Computed values

Compound & Space group & Case & Theory & Remark & Result & lab value \\
\hline
Ga(NO$_2$)(NO$_3$)$_4$ & C2 & - & TASK & - & computed excess of the least direct gap over the band gap in TASK 0.00 eV & - \\
hemimorphite (Zn$_4$Si$_2$O$_7$(OH)$_2$·H$_2$O) & - & - & r²SCAN & - & volume 11 Å³/atom & volume 11.46 Å³/atom (70 K, diffraction) \\
Be15FeO16 & Cm & - & PBE0 & the magnetic order is undecided & largest atomic moment 3.21 μB; magnetisation 0.20 T; lead of parallel spins over the best other order 0.0 meV per magnetic atom & - \\
NiAs-type VP & P63/mmc & - & r²SCAN & - & density 4.85 g/cm³; cohesive energy 4.94 eV/atom; states at Fermi level 0.378 per eV per atom & density 5 g/cm³ (specific gravity) \\
Zr$_2$Rh$_3$Pd$_3$ & Pmmm & - & r²SCAN & - & net magnetic moment 0.1 μB/atom & - \\
RbSn4O8 & I4/m & - & r²SCAN & - & formation energy -1.8 eV/atom & - \\
MoAlB MAB phase (010) & - & sites: 1 & RPA, on RPBE's structures & - & adsorption energy of H in the RPA -0.68 eV; adsorption energy of S in the RPA -2.10 eV; adsorption energy of H less that of S in the RPA 1.42 eV & - \\
CuGeAsTe & Pca2$_1$ & - & r²SCAN & - & volume 24 Å³/atom & - \\
Y$_7$Bi$_4$ & C2/m & - & r2SCAN+rVV10 & the magnetic order is undecided & net magnetic moment 0.4 μB/atom & - \\
Ni5InAl2 & I4/mmm & (116) surface, no spin & r²SCAN & perhaps lowered by a distortion & surface energy 1.7 J/m2 & - \\
Bi$_4$Al$_7$CrO$_{18}$ & P2 & - & HSE06 & - & computed least direct gap 3.65 eV & - \\
Cd$_2$SnSiAs$_4$ (102) & I-4 & - & r2SCAN+rVV10 & - & surface energy 0.7 J/m2 & - \\